Computed values

crystal  space group  method  remark  theoretical VBM–CBM gap [eV]  measured
CoNdSi3  I4mm  r²SCAN  4f levels left out  0.0  -
cubic FeVSb  -  r²SCAN  -  0.0  -
BiMg2N  R-3m  HSE06 with spin-orbit coupling  -  0.0  -
IrY3Ge3  C2/m  r²SCAN  -  0.0  -
ThIrBi  F-43m  HSE06  -  0.0  -
PdCs2H6  Fm-3m  HSE06  -  4.4  -
CsPrZnTe3  Cmcm  HSE06+D3  4f levels left out  1.9  band gap = 2.12 eV (orthorhombic, approximate)
HgMgGe2As4  I-4  G0W0 with spin-orbit coupling  -  0.6  -
Si2Se  Cmcm  HSE06  -  0.5  -
FeGeO3 clinopyroxene  C2/c  r²SCAN+U  -  1.2  -
Ir5Y6  I4/mmm  r²SCAN  -  0.0  -
wolframite-type GaTaO4  P2/c  HSE06  -  5.2  band gap = 4.61 eV (powder, diffuse reflectance)
CuPd2Ti2  Cmcm  r²SCAN  -  0.0  -
GaCd2CuTe4  I-42m  r²SCAN  -  0.8  -
Zn2CaSb2  P-3m1  HSE06 with spin-orbit coupling  -  0.2  band gap = 0.26 eV (polycrystal, thermal gap from the Seebeck maximum)
Cu3Zn  P-6m2  r²SCAN  -  0.0  -